Computed values

LuFe4Hf3O12 in P1 | r2SCAN+U | atomic volume 11.4 Å³ per atom
Ru3Sn7 in Im-3m | r2SCAN | atomic volume 20.8 Å³ per atom; vs measured: volume = 20.46 Å³/atom (293 K, diffraction)
CaPd2As2 in I4/mmm | r2SCAN+rVV10 | atomic volume 18.7 Å³ per atom
Na3PaSe4 in I-43m | r2SCAN+rVV10 | atomic volume 25.6 Å³ per atom
Cs2PdBr4 in Cmce, without spin polarization | r2SCAN+rVV10 | atomic volume 35.7 Å³ per atom
orthorhombic CaGeO3 perovskite | r2SCAN | atomic volume 10.4 Å³ per atom; vs measured: volume = 10.32 Å³/atom (diffraction)
BaAg2C4 in P6/mmm | r2SCAN+rVV10 | atomic volume 19.3 Å³ per atom
Ruddlesden-Popper SrLa2Al2O7 | r2SCANh | atomic volume 12.0 Å³ per atom
LiCaF3 in Cmcm | r2SCAN+rVV10 | atomic volume 10.7 Å³ per atom
Lu3Au3Sb4 in I-43d | r2SCAN+rVV10 | atomic volume 23.1 Å³ per atom
BrF5 in I4 | r2SCAN+rVV10 | atomic volume 13.8 Å³ per atom
CeBC3 in Amm2 | PBE | atomic volume 10.7 Å³ per atom